CV2 (No. 164), substitutional antimony on the vanadium site, 1 in 18
functional: r2SCAN meta-GGA
remark: doubtful: the average over energy may be far from the value at the Fermi level itself, and can even change the other way
electronic DOS in a window of about ±0.4 eV centered on the Fermi energy: 0.503 states/eV per atom

In2Au2Mg3Ge2 (No. 8)
functional: GGA-PBEsol
electronic DOS in a window of about ±0.4 eV centered on the Fermi energy: 0.319 states/eV per atom

HfCo2Ga (Fm-3m), neutral Co-on-Ga antisite, 32-atom cell
functional: GGA-PBEsol
electronic DOS in a window of about ±0.4 eV centered on the Fermi energy: 0.694 states/eV per atom
spin polarisation of the electronic states near the Fermi level: 6.25 %
total spin moment per cell: 9.609 μB
largest single-site spin moment (m_max): 1.582 μB

In6P3AsSb2 (No. 6), substitutional nitrogen on the phosphorus site (site 2 of 3), 1 in 6
functional: HSE06 hybrid DFT
remark: doubtful: it includes the strain energy of another functional's geometry
energy of substitution: 2.29 eV

Cd2Si2AsP3 (No. 5)
functional: evGW@r²SCAN
calculated E_gap: 1.85 eV

SrSiV2O8 (P-3)
functional: HSE06 hybrid DFT
remark: doubtful
electron effective mass: 3.31 m₀

V2WMoSi8 (P2/m), Ga substituting for Si (next to 1 Mo, 5 Si, 2 V and 2 W), 1 in 16
functional: HSE06 hybrid DFT
electronic DOS in a window of about ±0.4 eV centered on the Fermi energy: 0.290 states/eV per atom

Al4CoMn3 (No. 123), substitutional cadmium on the aluminum site (12-fold site), 1 in 16
functional: PBEsol+DMFT
largest screened d-shell local moment in the paramagnetic phase: 2.794 μB
maximum short-time (τ = 0) d-shell moment: 3.129 μB

germanium ditelluride (110) (No. 122), 10.3 Å film
functional: HSE06 hybrid DFT
calculated minimum direct band gap: 0.996 eV

FeMn2Ge (110) (No. 216), 4.0 Å film
functional: GGA-PBEsol
specific surface energy: 2.50 J m⁻²

Ca3Mg2In3 (Immm), (010) surface, 9.8 Å film
functional: HSE06 hybrid DFT
remark: doubtful: it includes the strain energy of another functional's geometry
specific surface energy: 0.60 J m⁻²

In2FeY6 (No. 189), substitutional gallium on the indium site, 1 in 6
functional: HSE06 hybrid DFT
electronic DOS in a window of about ±0.4 eV centered on the Fermi energy: 0.621 states/eV per atom
spin polarisation of the electronic states near the Fermi level: 17.82 %
total spin moment per cell: 3.136 μB
largest single-site spin moment (m_max): 2.954 μB

β-CrRbCl3
functional: AM05
remark: not the ground state
largest single-site spin moment (m_max): 3.843 μB

CoFe2, slab cut parallel to the (001) plane, about 12 Å thick ({110} on the underlying cubic axes)
functional: GGA-PBEsol
workfunction: 4.91 eV

SrGaF5 (C2/c)
functional: SevenNet-l3i5 (machine-learned potential)
shear modulus (VRH average): 25.29 GPa
VRH-averaged elastic modulus E: 67.59 GPa
Poisson's ratio νH in the Hill approximation: 0.336
longitudinal acoustic velocity (polycrystalline average): 5.261 km/s
vt (polycrystal): 2.614 km/s
Debye temperature derived from elastic moduli: 345.4 K

ZnCuPdCa (No. 160)
functional: SOGGA
electronic DOS in a window of about ±0.4 eV centered on the Fermi energy: 0.421 states/eV per atom

aluminum orthoniobate (110) (No. 15), 8.6 Å film
functional: vdW-DF3-opt2
ionisation energy: 6.56 eV

Ni3FeP2 (No. 15), neutral vacant phosphorus site, 24-atom cell
functional: GGA-PBEsol
electronic DOS in a window of about ±0.4 eV centered on the Fermi energy: 0.641 states/eV per atom
spin polarisation of the electronic states near the Fermi level: -19.97 %
total spin moment per cell: 3.073 μB
largest single-site spin moment (m_max): 1.454 μB

Y3Ni2Zn (P4/mmm), (101) surface, 12.9 Å film
functional: HISS
workfunction: 3.45 eV

Cu7Rh (No. 225), neutral vacant copper site (next to 10 Cu and 2 Rh), 32-atom cell, Rh-rich
functional: PET-OMat-S (machine-learned potential)
energy of formation: 1.28 eV

ScNaP2S6 (No. 43), substitutional iodine on the sulfur site (site 2 of 3), 1 in 24
functional: r2SCAN meta-GGA
energy of substitution: 1.14 eV

Ga4GeSb2Te (No. 121), substitutional aluminum on the gallium site, 1 in 16
functional: HSE06 hybrid DFT
calculated largest gap near EF: 0.917 eV
calculated energy gap between occupied and unoccupied states: 0.917 eV

SnC2N2S2 (No. 2), substitutional arsenic on the sulfur site (site 1 of 2), 1 in 8
functional: HSE06 hybrid DFT
calculated largest gap near EF: 1.580 eV
calculated energy gap between occupied and unoccupied states: 0.994 eV
total spin moment per cell: 1 μB
largest single-site spin moment (m_max): 0.359 μB
measured: undoped SnC2N2S2 (P-1): optical gap = 3.37 eV (powder, diffuse reflectance)

Si4C (No. 44), neutral copper at an interstitial site, 30-atom cell
functional: GGA-PBEsol
electronic DOS in a window of about ±0.4 eV centered on the Fermi energy: 0.142 states/eV per atom